WC predicts that HfNiGa (space group P-62m, #189) has a density of states N(E) averaged over approximately EF ± 0.2 eV of 0.324 states/eV per atom. GGA-PBEsol gives Cs2Ba2PAs (space group P4mm, #99) a heat of formation of -0.71 eV atom⁻¹. TASK predicts that Al4ZrGeS10 (space group Amm2, #38) (biaxially strained by +0.5% in the (100) plane) has a directionally averaged hole effective mass (harmonic mean) of 0.564 m0. HSE predicts that Fe6Cu3PdNi2 (space group P4/mmm, #123) has a density of states N(E) averaged over approximately EF ± 0.4 eV of 0.408 states/eV per atom, a spin polarization P close to the Fermi level of -47.52 % and a largest on-site spin moment of 3.247 μB. PET-MAD-S 1.6 (machine-learned potential) predicts that LiScPdGe (space group P-43m, #215) (biaxially strained by -0.5% in the (111) plane) has an elastic strain energy of 0.475 meV atom⁻¹ and a mean in-plane stress σ∥ (positive = tensile) of -0.922 GPa. PET-MAD-S 1.6 (machine-learned potential) predicts that SnCd4Se4Te (space group R3m) (+2.4% biaxial strain in the (0001) plane) has a volume per atom of 25.4 Å³ per atom. GGA-PBEsol gives Ca2FeBiO6 (space group C2/m) (remark: not the ground state; doubtful) a heat of formation of -1.95 eV atom⁻¹. LDA gives cinnabar (HgS) (space group P3221) (+1.5% biaxial strain in the (11-20) plane) a volume per atom of 21.6 Å³ per atom. As measured, unstrained HgS (P3221) has a volume of 23.55 Å³/atom (diffraction). r²SCAN gives Ga6AsP5 (space group C222) (-0.8% uniaxial strain along [010]) a lattice parameter a of 5.498 Å, a lattice parameter b of 16.32 Å, a c-axis lattice parameter of 5.499 Å, a density ρ of 4.364 g cm⁻³, a mean nearest-neighbour (NN) spacing of 2.365 Å and a shortest Ga–X distance (X in the first shell) of 2.358 Å. WC gives zirconium digermanide (space group P6222, #180) a density of states N(E) averaged over approximately EF ± 0.2 eV of 0.430 states/eV per atom. mBEEF gives SrCuO2 (space group P4/mmm, #123) (using the SrAgO2 cell parameters) a density of states N(E) averaged over approximately EF ± 0.2 eV of 0.226 states/eV per atom and a mean Fermi velocity ⟨vF⟩ of 5.790 10⁵ m/s. r²SCAN predicts that Ti4Al (space group I4/mmm, #139) has a density of states N(E) averaged over approximately EF ± 0.2 eV of 1.157 states/eV per atom. PET-OMat-S (machine-learned potential) predicts that Co10CuPd (space group Cm, #8) has a Voigt–Reuss–Hill shear modulus of 79.29 GPa, a Hill Young's modulus EH of 206.7 GPa, a Hill-averaged Poisson ratio of 0.304, a speed of sound (longitudinal, polycrystalline) of 5.507 km s⁻¹, a S-wave velocity of the polycrystalline material of 2.925 km s⁻¹ and an elastic-constant Debye temperature TD of 433.2 K. N12 gives La2Pd (space group R-3m, #166) a volume per atom of 31.3 Å³ per atom. HSE gives Lu2TeS (space group R-3m, #166) an elastic-constant Debye temperature TD of 229.9 K. N12 predicts that PdAg3Au3In5 (space group P3m1, #156) has a volume per atom of 21.5 Å³ per atom.